First-principles data

Compound, Space group, System, measured, Theory, Mean atomic volume [Å³ per atom]
intermetallic Ti2Ru7, "Fmmm, #69", -, -, DFT-HSE06, 14
ZnGa2Se4, Fd-3m, -, -, AM05, 22
ZrPd6Ga, Amm2, +1% biaxial strain in the (001) plane, -, PET-OMAD-S (machine-learned potential), 15
CdGeCl4, "C2/m, #12", -, -, DFT (LDA), 23
Ti2Ag3, I4/mmm, at 15 GPa, -, EAM (force field), 16
Ta4N5 (tantalum nitride), "I4/m, #87", -1.5% [100] uniaxial strain, -, DFT-r2SCAN, 11
BaSeBr, Immm, -, -, DFT-HSE06, 37
K2CdGeSe4, I-4, -, -, DFT-r2SCAN, 31
Ba2MgN6Si6O6, "R-3, #148", -, -, DFT-PBEsol, 14
intermetallic Ir5Ga3, "Cmmm, #65", -, -, MACE-MPA-0 (machine-learned potential), 14
intermetallic YPt2Zn3, "P6/mmm, #191", -, -, DFT-PBEsol, 17
beryllium telluride, "F-43m, #216", +0.8% (111) biaxial strain, -, DFT-HSE06, 23
InGa6N3As4, "R3m, #160", -, -, SevenNet-l3i5 (machine-learned potential), 19
silica, "P21/c, #14", -0.75% (100) biaxial strain, unstrained SiO2 (P3221): volume 12.55 Å³/atom (diffraction), DFT-r2SCAN, 16
NiPdSi (nickel palladium silicide), "P4/nmm, #129", -, -, DFT-r2SCAN, 14
Fe2Hf3Si4 (iron hafnium silicide), "C2/m, #12", -, -, DFT-PBEsol, 15
lanthanum bromide, "P63/mmc, #194", -, LaBr3 (P63/m): volume 30.98 Å³/atom (diffraction), DFT-HSE06, 29
Ti3VC3 (titanium vanadium carbide), "Cmcm, #63", -, -, HISS, 11
Zr6GaP2 (zirconium gallium phosphide), "P-62m, #189", -, -, DFT-PBEsol, 19
Li2CaY3S6 (lithium calcium yttrium sulfide), "C2/m, #12", -, -, DFT-r2SCAN, 21
GaAl4N2As3, "I-4m2, #119", -, -, DFT-HSE06, 17
CsCl-type TiPd, -, P = 5 GPa, TiPd (Pm-3m) at ambient pressure: volume 16.08 Å³/atom (diffraction), DFT-r2SCAN, 15
intermetallic TiAu4, "I4/m, #87", +2% (001) biaxial strain, -, EAM (force field), 18
Zr6PdSe2 (zirconium palladium selenide), "P-62m, #189", -, -, N12, 19